First-principles data

potassium tetrasilicate (K$_{2}$Si$_{4}$O$_{9}$) in No. 2 / PBEsol / volume 16.1 A^3/atom; vs observed: K2Si4O9 (P63/m): volume 12.00 Å³/atom (diffraction)
WSiC$_{2}$ in No. 156, -2.4% biaxial strain in the (10-10) plane / PBE / volume 11.4 A^3/atom
face-centered cubic aluminum / LAK / density of electronic states g(E) within roughly 0.2 eV on either side of the Fermi level 0.343 states/eV per atom / average electron speed at the Fermi level 15.48 10⁵ m/s / G$_{H}$ 47.25 GPa / modulus of elasticity (Hill average) 121.8 GPa / C$_{11}$ 152.0 GPa / C$_{12}$ 68.46 GPa; vs observed: shear modulus 25 GPa, Young's modulus 70.6 GPa (99.5% purity), C11 108 GPa (fcc), C12 60.41 GPa (single crystal, 298 K)
lead hafnate (PbHfO$_{3}$) in No. 74 / r²SCAN / ΔE$_{f}$ -2.85 eV per atom
Bi$_{8}$Te$_{9}$ in No. 166, +1.5% biaxial strain in the (0001) plane / PBE+D4 / volume 34.6 A^3/atom; vs observed: unstrained Bi8Te9 (R-3m): volume 34.02 Å³/atom (diffraction)
ordered GaP$_{0.75}$Sb$_{0.25}$ in No. 8 / PBEsol / a 13.13 angstrom / lattice constant b 3.961 angstrom / lattice parameter c 6.869 angstrom / ρ$_{calc}$ 4.657 g cm⁻³ / average nearest-neighbour interatomic distance 2.381 angstrom / conventional unit-cell parameter β 100.0 °
TaNb$_{2}$Ru$_{9}$ in No. 164 / LDA / density of electronic states g(E) within roughly 0.4 eV on either side of the Fermi level 1.095 states/eV per atom
MnFe$_{4}$Pd$_{11}$ in No. 8 / AM05 / density of electronic states g(E) within roughly 0.4 eV on either side of the Fermi level 0.923 states/eV per atom / spin polarization near the Fermi level -43.15 % / maximum spin magnetic moment on a single atom 3.708 μB